Calculated properties

- tin platinum selenide Sn2PtSe6 [R-3, no. 148], nanosheet, 2-layer-thick film: HSEsol calculated bandgap 1.89 eV
- ZrNbTaAu2 [Cmcm]: DFT-r2SCAN calculated bandgap 0.00 eV
- YbOCl (ytterbium oxychloride) [C2/m, no. 12]: HSE06+D3(BJ) (remark: 4f levels left out) calculated bandgap 6.03 eV
- tin zirconium bromide SnZrBr6 [R-3, no. 148], (11-20) surface plane, t_film = 17.1 Å: DFT-r2SCAN calculated bandgap 1.91 eV
- magnesium copper arsenide MgCuAs [P3m1, no. 156], (11-20) surface plane, t_film = 4.1 Å: HSE03 calculated bandgap 1.18 eV
- TiMoSi [Pnma], (001) surface, 12.0 Å film: vdW-DF2 calculated bandgap 0.00 eV
- Fe6Co2N, (101) film, about 8 Å thick (on the ordered crystal's own axes): DFT-PBEsol calculated bandgap 0.00 eV
- Cr-Ir compound CrIr2 [P-62m, no. 189], (10-10) surface plane, t_film = 12.4 Å: DFT-r2SCAN calculated bandgap 0.00 eV
- Sc-Ru-Al compound Sc2RuAl3 [P63/mmc, no. 194]: DFT-HSE06 calculated bandgap 0.00 eV
- RbLiSnBr3Cl3 [P1, no. 1]: DFT-PBEsol calculated bandgap 2.25 eV
- NbSi [P213], (001) surface, 5.0 Å film: r²SCAN+rVV10 calculated bandgap 0.00 eV
- BaRhCu2 [R3m], (11-20) surface, 4.3 Å film: DFT-HSE06 calculated bandgap 0.00 eV
- V-Cr compound VCr2 [Cmcm, no. 63], (010) surface plane, t_film = 18.2 Å: DFT-PBEsol calculated bandgap 0.00 eV
- Ruddlesden–Popper Sr3Ti2O7 [I4/mmm]: BEEF-vdW calculated bandgap 2.00 eV; vs expt.: band gap 3.22 eV (powder, photoelectrochemical photocurrent spectrum)
- TiPtAuCu [I-4m2]: DFT-PBEsol calculated bandgap 0.00 eV
- orthorhombic LaTiO3 [Pnma], (100) surface, 8.4 Å film: HISS calculated bandgap 0.00 eV; vs expt.: bulk LaTiO3 (orthorhombic perovskite, Pbnm, Pnma): band gap 0.2 eV
- Zr-Sc-Ir-Co compound Zr2ScIr6Co3 [C2/m, no. 12]: BEEF-vdW calculated bandgap 0.00 eV
- MoO2, (111) film, about 8 Å thick: WC calculated bandgap 0.19 eV
- Ni-Au-In compound NiAu2In, slab cut parallel to the (100) plane, t_film ≈ 8 Å, surface ∥ parent {110}_tet, Sn replacing the outermost In: HSEsol calculated bandgap 0.00 eV
- ordered Al0.25In0.75As [P-43m, no. 215]: HSE06@PBE calculated bandgap 0.83 eV
- In-Al compound InAl8 [I4/mmm, no. 139], (100) surface plane, t_film = 8.8 Å: DFT (LDA) calculated bandgap 0.00 eV
- ordered ZrIn0.5Al0.5 [P4/mmm, no. 123], (110) surface plane, t_film = 4.3 Å: DFT-HSE06 calculated bandgap 0.00 eV
- V-Mo-Ir compound VMo4Ir5 [P4/mmm, no. 123], (110) surface plane, t_film = 3.9 Å: DFT-HSE06 calculated bandgap 0.00 eV
- Au-Cu compound Au8Cu [I4/mmm, no. 139], (001) surface plane, t_film = 7.9 Å: DFT-r2SCAN calculated bandgap 0.00 eV